First-principles data

RuRh3Al4 intermetallic (P4/mmm)
functional: DFT-HSE06
calculated band gap: 0.00 eV

NiAgCu3 intermetallic (Imm2)
functional: DFT-PBEsol
bulk modulus: 163 GPa

4H-SiC (P63mc), +3% biaxial strain in (10-10), no Poisson relaxation
functional: DFT-r2SCAN
energy relative to the unstrained cell: 32.56 meV/atom
mean in-plane stress, positive in tension: 15.91 GPa

ordered CaCuAs0.5Sb0.5 (P-6m2), under biaxial strain of -1.2% in the (10-10) plane
functional: MS-PBEl
density of states within about 0.2 eV of the Fermi level: 0.179 states/eV per atom
energy relative to the unstrained cell: 2.900 meV/atom
mean in-plane stress, positive in tension: -1.541 GPa

sodium lead cadmium chloride Na2PbCdCl6 (R3), +0.5% [1-100] uniaxial strain
functional: DFT-PBEsol
energy relative to the unstrained cell: 0.046 meV/atom
uniaxial stress, positive in tension: 0.111 GPa

AlB2-type ZrB2 (P6/mmm), sheared by +1.5% between the [0001] and [1-100] axes
functional: DFT-r2SCAN
mean distance to the nearest neighbour: 2.062 Å
shortest distance from B to its first shell of neighbours: 1.829 Å
longest distance from B to its first shell of neighbours: 1.829 Å

copper gold antimonide Cu3AuSb8 (C2/m)
functional: DFT-PBEsol
density of states within about 0.4 eV of the Fermi level: 0.448 states/eV per atom
shear modulus (Hill average): 22.52 GPa
Young's modulus (Hill average): 61.76 GPa
highest zone-centre vibration of the computed cell: 200.8 cm⁻¹
energy of mixing from CuSb2 and AuSb2 in the Pnnm structure: -0.370 meV/atom
Poisson's ratio (Hill average): 0.371

IrPd3 intermetallic (Pm-3m)
functional: SevenNet-0 (machine-learned potential)
remark: without LO-TO splitting
top optical phonon: 162 cm-1

Ag2SnGeBr6 (R3)
functional: PET-MAD-S 1.6+D3(BJ) (machine-learned potential)
shear modulus (Hill average): 2.87 GPa
Young's modulus (Hill average): 8.09 GPa
elastic constant C11: 19.75 GPa
elastic constant C12: 15.11 GPa
elastic constant C13: 12.06 GPa
elastic constant C33: 17.47 GPa

ordered ZnS0.6Se0.2Te0.2 (Imm2)
functional: revPBE0+SOC
calculated band gap: 2.54 eV

ordered Ge0.5Si1.5C3 (Cm)
functional: DFT-r2SCAN
lowest optical phonon at the zone centre (negative if imaginary): 157.6 cm⁻¹

Mg3Ir2RhAl3 intermetallic (P-62m)
functional: DFT-r2SCAN
calculated band gap: 0.00 eV

Rb3ClBr2 (P-3m1)
functional: DFT-r2SCAN
volume: 39.6 Å³/atom

ordered ZnSe0.25S0.5Te0.25 (I-4), +2% biaxial strain in (100), no Poisson relaxation
functional: PET-MAD-S 1.6 (machine-learned potential)
energy relative to the unstrained cell: 7.611 meV/atom
mean in-plane stress, positive in tension: 2.567 GPa

ordered InP0.25As0.25Sb0.5 (Cm)
functional: DFT-PBEsol
density of states within about 0.4 eV of the Fermi level: 0.072 states/eV per atom
shear modulus (Hill average): 23.14 GPa
Young's modulus (Hill average): 60.10 GPa
Poisson's ratio (Hill average): 0.298
Vickers hardness (empirical estimate): 3.494 GPa
longitudinal speed of sound in a polycrystal: 3.832 km/s

Cd2ZnSeTe2 (P3m1)
functional: Stillinger-Weber (force field)
lowest optical phonon at the zone centre (negative if imaginary): 48.63 cm⁻¹

ordered Mg0.5Zn0.5S0.75Te0.25 (P3m1), at p = 6 GPa
functional: DFT-HSE06
remark: without LO-TO splitting
top optical phonon: 445 cm-1

SrMgIn2Zn2 intermetallic (P-3m1), at the lattice parameters of SrMgAg2Zn2
functional: DFT-r2SCAN
mean distance to the nearest neighbour: 2.810 Å
mean distance from the In site to its 7 nearest neighbours: 2.868 Å

ordered Sn0.25Ge0.125Si0.625 (P3m1)
functional: DFT-HSE06
volume: 23.8 Å³/atom

Cd3Au3Ag2 (C2/m)
functional: HSE12s
volume: 18.7 Å³/atom

Mg3Hf2TiIr3Ga3 (Imm2), under biaxial strain of +2.4% in the (001) plane
functional: DFT-r2SCAN
lowest optical phonon at the zone centre (negative if imaginary): 55.81 cm⁻¹
mean electronic relative permittivity: 18.51
long-wavelength refractive index (mean over directions): 4.302

Al2Ga2PAs2Sb (P1)
functional: DFT-PBEsol
hole mass (harmonic mean over directions): 0.170 m_e
shear modulus (Hill average): 39.34 GPa
Young's modulus (Hill average): 99.05 GPa
highest zone-centre vibration of the computed cell: 396.8 cm⁻¹
energy of mixing from Ga4PAs2Sb and Al4PAs2Sb in the I-4 structure: 3.819 meV/atom
Poisson's ratio (Hill average): 0.259

GeHf2C3 (P3m1)
functional: r2SCAN-L
remark: doubtful
mean electron mass: 0.72 m_e

CaZn2La intermetallic (Fm-3m)
functional: DFT-r2SCAN
remark: doubtful
mean Fermi velocity: 4.667 10⁵ m/s

CsScTe2 (R-3m)
functional: DFT-PBEsol
elastic Debye temperature: 193.0 K

barium platinum germanide BaPt3Ge2 (P6/mmm)
functional: DFT-HSE06
calculated band gap: 0.00 eV

wurtzite GaP (P63mc), at p = 0.5 GPa
functional: DFT-PBEsol
volume: 19.9 Å³/atom
lab value: GaP (F-43m) at ambient pressure: volume 20.24 Å³/atom (diffraction)

strontium copper gallium nitride SrCuGaN (P4/nmm)
functional: optB88-vdW
remark: doubtful
density of states within about 0.2 eV of the Fermi level: 0.294 states/eV per atom

TiCrNiAl intermetallic (F-43m), -1.2% [001] uniaxial strain
functional: AM05+SOC
density of states within about 0.2 eV of the Fermi level: 1.803 states/eV per atom
largest spin moment on one atom: 1.553 μB
largest orbital moment on one atom, in size: 0.021 μB

Cr4Pd intermetallic (Fmmm)
functional: RPA@r2SCAN
remark: doubtful: it includes the strain energy of another functional's geometry
energy of formation: 0.12 eV/atom

ordered VS1.5Te0.5 (P3m1)
functional: DFT-HSE06
calculated band gap: 0.00 eV

YPd2Al intermetallic (R-3m)
functional: SCAN
energy of formation: -1.04 eV/atom